First-principles data

MACE-MPA-0+D3(BJ) (machine-learned potential) gives 1T-SnSe2 (P-3m1) (remark: without LO-TO splitting) an ω_max(Γ) of 212 1/cm.
SevenNet-0 (machine-learned potential) predicts that ordered ZnS0.5Se0.5 (P3m1) ((0001) in-plane biaxial strain of +2%, no out-of-plane cell relaxation) (remark: without LO-TO splitting) has an ω_max(Γ) of 251 1/cm.
PBE+D4 gives P (Cmce) (under biaxial strain of +0.8% in the (010) plane) (remark: without LO-TO splitting) an ω_max(Γ) of 457 1/cm. As measured, unstrained P (orthorhombic A17 black phosphorus, Cmce) has a highest zone-centre phonon of 467 cm⁻¹ (Raman).
MACE-MPA-0 (machine-learned potential) predicts that ordered Mg0.75Zn0.25O (C2/m) (remark: without LO-TO splitting) has an ω_max(Γ) of 524 1/cm.
DFT-PBE predicts that Cs3HBr2 (P-6m2) (remark: without LO-TO splitting) has an ω_max(Γ) of 489 1/cm.
DFT-PBEsol predicts that Ba2ZnN2 (I4/mmm) (under biaxial strain of -2% in the (100) plane) (remark: without LO-TO splitting) has an ω_max(Γ) of 668 1/cm.
SevenNet-l3i5 (machine-learned potential) gives SnZnO2 (P3m1) (remark: without LO-TO splitting) an ω_max(Γ) of 505 1/cm.
DFT-PBE gives TiMo (Cmmm) (+0.5% strain applied along the [010] axis) (remark: without LO-TO splitting) an ω_max(Γ) of 229 1/cm.
PET-OMAD-S (machine-learned potential) gives purple plague (AuAl2) (Fm-3m) (-0.5% strain applied along the [111] axis) (remark: without LO-TO splitting) an ω_max(Γ) of 262 1/cm.
DFT-r2SCAN predicts that HfMoN2 (P-6m2) (under biaxial strain of +2% in the (0001) plane) (remark: without LO-TO splitting) has an ω_max(Γ) of 510 1/cm.
vdW-DF-cx gives K2PdC2 (P-3m1) (-1.2% strain applied along the [0001] axis) (remark: without LO-TO splitting) an ω_max(Γ) of 1848 1/cm. In experiments on unstrained K2PdC2 (P-3m1), the highest zone-centre phonon is 1850 cm⁻¹ (powder, Raman).
DFT-PBEsol gives NbSiC2 (P63mc) (remark: without LO-TO splitting) an ω_max(Γ) of 709 1/cm.
DFT-PBEsol predicts that α-quartz SiO2 (+2% strain applied along the [0001] axis) (remark: without LO-TO splitting) has an ω_max(Γ) of 1146 1/cm. In experiments on unstrained SiO2 (P3221), the highest zone-centre phonon is 1157 cm⁻¹ (1.5 K, infrared reflectivity fit).
GFN1-xTB (tight binding) gives a sheet of NbSe2 (+1.2% biaxial strain in its plane) (remark: without LO-TO splitting) an ω_max(Γ) of 254 1/cm.
DFT-PBEsol predicts that marcasite-type RuP2 (Pnnm) (+1.5% biaxial strain in the (100) plane) (remark: without LO-TO splitting) has an ω_max(Γ) of 496 1/cm.
MACE-MPA-0+D3(BJ) (machine-learned potential) gives SnGeP2 (R3m) (remark: without LO-TO splitting) an ω_max(Γ) of 380 1/cm.